Computed values

Crystal & Space group & System & Method & Result & experiment \\
\hline
Sc$_2$Re$_2$C$_3$ & C2/m, No. 12 & - & r²SCAN & atomic volume 12.6 A^3/atom & - \\
BaCuSi$_2$P$_3$ & P2$_1$/m, No. 11 & - & r²SCAN & mass density 3.80 g/cm³; decomposition energy (negative if stable) 9 meV per atom; cohesive energy of the solid 4.22 eV per atom & - \\
NaTa$_2$Nb$_2$O$_6$ & P4/mmm, No. 123 & - & r2SCAN+rVV10 & mass density 8.04 g/cm³; decomposition energy (negative if stable) 56 meV per atom; cohesive energy of the solid 6.92 eV per atom; density of states at the Fermi energy 0.19 per eV per atom & - \\
LaIrZnH2 & P63/mmc & element: H & PET-MAD, harmonic (on a structure that the potential relaxed and DFT didn't) & frequency of the softest zone-centre optic mode with a machine-learning interatomic potential (negative when imaginary) 57 cm-1; MLIP highest zone-center phonon frequency without the non-analytical correction 1912 cm-1; lowest cell-doubling zone-boundary phonon frequency (MLIP, imaginary modes shown as negative) 30 cm-1; frequency of the most unstable phonon mode with a machine-learned interatomic potential (negative, or 0 if all modes are stable) 0 cm-1; upper limit of the phonon spectrum predicted by an ML potential 1912 cm-1; average phonon frequency from a machine-learning interatomic potential 483 cm-1 & - \\
LiBiCl$_4$ & P$\bar{1}$, No. 2 & - & r2SCAN+rVV10 & ΔH$_f$ -1.51 eV per atom & - \\
Na$_5$Ir$_2$(HF$_2$)F$_{10}$ & C2, No. 5 & nonmagnetic calculation & r²SCAN & atomic volume 13.1 A^3/atom & - \\
ZnTe & F$\bar{4}$3m, No. 216 & start: r²SCAN & G0W0@r2SCAN & minimum direct G0W0 band gap (r2SCAN starting point) 2.65 eV; lowest direct bandgap relative to the fundamental bandgap (one-shot GW from r2SCAN) 0.00 eV & band gap 2.2 eV (cubic, 298 K) \\
Rb$_3$CuAg$_2$P$_2$ & C2/m, No. 12 & - & r²SCAN & atomic volume 27.7 A^3/atom & - \\
B4 ZnO & - & - & r²SCAN & atomic volume 11.8 A^3/atom & volume 11.90 Å³/atom (293 K, diffraction) \\
LuCl$_3$ & P6$_3$/m, No. 176 & - & r2SCAN+rVV10 & magnetization M 0.00 μB/atom & - \\
Ba2Mg2SnN4 & Ibam & - & HSE06 & calculated minimum direct band gap 2.69 eV & - \\
ordered TaNiGe$_{0.25}$Si$_{0.75}$ & Pm, No. 6 & - & r²SCAN & incompressibility 232 GPa & - \\
NaInTeSe & I2$_1$2$_1$2$_1$, No. 24 & - & r²SCAN & ΔH$_f$ -0.87 eV per atom & - \\
Mg$_2$Al$_2$Se$_4$S & P$\bar{3}$m1, No. 164 & - & a thermal average over PBEsol's bands (fitted to HSE06's, with spin-orbit coupling) & hole transport effective mass m*$_σ$ from HSE06 bands 0.874 m_0 & - \\
NaLi$_2$Cu$_3$Te$_3$ & Imm2, No. 44 & - & HSE06 & atomic volume 20.2 A^3/atom & - \\
Pb$_2$SnClF$_5$ & Cm, No. 8 & - & r2SCAN, of the electrons alone, at long wavelengths & birefringence Δn 0.024; optical index n 1.977 & - \\
LaH & P4$_2$/mmc, No. 131 & - & r2SCAN+rVV10, from the Fermi surface & average Drude plasma frequency 3.78 eV & - \\
AgAlGeSe4 & I-4 & - & r2SCAN+rVV10 & ΔH$_f$ -0.53 eV per atom & - \\
ScPtBi & F$\bar{4}$3m, No. 216 & element: Pt & r²SCAN & avg. screening shift (Pt 4f7/2) 0.86 eV & - \\
K$_2$AuSb & Cmcm, No. 63 & carriers: electrons & a model fitted to full electron-phonon transport (PBEsol, on bands fitted to HSE06's, with spin-orbit coupling) & highest direction-averaged electron power factor (PF), modelled by a fit to full matrix elements 7.2 μW/(cm K²) & - \\
CsPbClF$_2$ & I4mm, No. 107 & - & r2SCAN+rVV10 & atomic volume 23.6 A^3/atom & - \\
KI$_5$O$_{12}$ & C2, No. 5 & start: r²SCAN & G0W0@r2SCAN & minimum direct G0W0 band gap (r2SCAN starting point) 4.67 eV; lowest direct bandgap relative to the fundamental bandgap (one-shot GW from r2SCAN) 0.02 eV & - \\
Ba3AsN & P63/mmc & - & HSE06 & calculated energy gap 1.46 eV & - \\
LaOs$_2$Al$_2$B & P4/mmm, No. 123 & - & isotropic Eliashberg theory in PBEsol & isotropic Migdal–Eliashberg critical temperature 0.0 K & - \\
Na$_3$Li$_4$Zn$_3$Cl$_{13}$ & P6$_3$, No. 173 & - & r²SCAN & static dielectric constant κ 5.5 & - \\
KBa$_4$Nb$_3$S$_{12}$ & P1, No. 1 & - & r2SCAN+rVV10 & magnetization M 0.00 μB/atom & - \\
OsIr3B & P3m1 & - & r²SCAN & ΔH$_f$ -0.05 eV per atom & - \\
Li$_2$CuTaSe$_4$ & P$\bar{4}$2m, No. 111 & temperature: 600, doping: 20 & r²SCAN & p-type S²σ along the best axis normalized to the polycrystalline value 1.76 & - \\
α-GaGeTe & - & - & r2SCAN+rVV10 & magnetization M 0.00 μB/atom & - \\
NaSrLaBr$_6$ & P$\bar{3}$1c, No. 163 & - & r²SCAN & magnetization M 0.00 μB/atom & - \\
LiMgCd$_3$P$_3$ & Cm, No. 8 & - & r2SCANh & atomic volume 21.2 A^3/atom & - \\
Mg5Sn3 & P4/nmm & - & r²SCAN & magnetization M 0.00 μB/atom & - \\